Computed values

When undoped GeO2 (rutile, P42/mnm) is measured, the band gap is 4.68 eV (10 K, optical absorption).
Task: estimate the optB88-vdW result for the point defect Ta(Ge) in rutile germanium oxide (No. 136) (1 in 8) (remark: doubtful: the moment doesn't fit the electron count, so bands are partly filled on this k-mesh).
Answer: calculated maximum bandgap in the neighbourhood of the Fermi energy 1.967 eV and calculated gap between the highest occupied and lowest unoccupied levels 0.000 eV

Task: estimate the optB88-vdW result for the neutral point defect Vac(Au) in tetragonal Ba2AuSb (No. 123) (32-atom cell).
Answer: mean density of states in a window of roughly ±0.4 eV centred on EF 0.386 states/eV per atom

Task: estimate the PBEsol result for the (001) facet of monoclinic TiAgIn (No. 12) (9.6 Å film) (remark: doubtful: a label or description may not fit the structure that was computed).
Answer: vacuum work function 4.41 eV

Task: estimate the LDA result for the neutral point defect C(i) in tetragonal Ag5Al4 (No. 139) (27-atom cell).
Answer: mean density of states in a window of roughly ±0.4 eV centred on EF 0.326 states/eV per atom

Q: What does MACE-MPA-0 (machine-learned potential) give for the point defect Ta(Nb) in rhombohedral Nb2Cr3Fe (No. 166) (1 in 8)?
A: The energy of substitution is -0.21 eV.

Q: What does PBEsol give for the neutral point defect Vac(Ni) (site 1 of 3) in hexagonal NbNi7 (No. 187) (24-atom cell) (remark: doubtful: the average over energy may be far from the value at the Fermi level itself, and can even change the other way)?
A: The mean density of states in a window of roughly ±0.4 eV centred on EF is 1.399 states/eV per atom.

Task: estimate the PBEsol result for the (110) facet of cubic HoOH (No. 216) (5.5 Å film) (remark: doubtful: the run may have ended in a false, metastable or unconverged electronic or spin state).
Answer: electron affinity (EA) 3.50 eV

Task: estimate the PBEsol result for monoclinic Mn3Fe9Co2Ni (No. 8) (remark: doubtful).
Answer: density 9.212 g cm⁻³, average nearest-neighbor distance 2.401 Å, a-axis lattice constant 4.199 Å, unit-cell parameter b 7.272 Å, c 10.06 Å and ∠(a, c) of the conventional cell 98.00 deg

Q: What does PBEsol give for the (110) surface of TiAg2Al (P4/mmm) (4.2 Å film)?
A: The surface energy σ is 1.36 J m⁻².

Task: estimate the PBEsol+DMFT result for quaternary Heusler MnRhCoSn (No. 216).
Answer: calculated band gap 0.00 eV

Q: What does r²SCAN give for the (101) surface of BaCu2P2 (I4/mmm) (11.3 Å film)?
A: The average nearest-neighbor distance is 2.481 Å, the vertical distance between the film's topmost and bottommost nuclei is 10.21 Å and the shortest interatomic distance is 2.191 Å.

Q: What does r2SCAN+D4 give for the (110) facet of cubic BeCu (No. 221) (15.1 Å film)?
A: The calculated band gap is 0.00 eV.

Q: What does HSE06 give for the point defect Y(Pd) in Cu3Au-type PdCu3 (1 in 8)?
A: The energy of substitution is 0.97 eV.

Task: estimate the PBEsol result for the (001) facet of triclinic Au8ZnAl2 (No. 2) (6.6 Å film).
Answer: calculated band gap 0.00 eV

Task: estimate the PBEsol result for the point defect Al(Zn) (site 1 of 2) in triclinic Au10Zn2Bi (No. 2) (1 in 4).
Answer: mean density of states in a window of roughly ±0.4 eV centred on EF 0.332 states/eV per atom

Q: What does r2SCAN+D3(BJ) give for the (100) facet of tetragonal CaAg2Zn2 (No. 139) (6.3 Å film)?
A: The mean density of states in a window of roughly ±0.2 eV centred on EF is 0.367 states/eV per atom.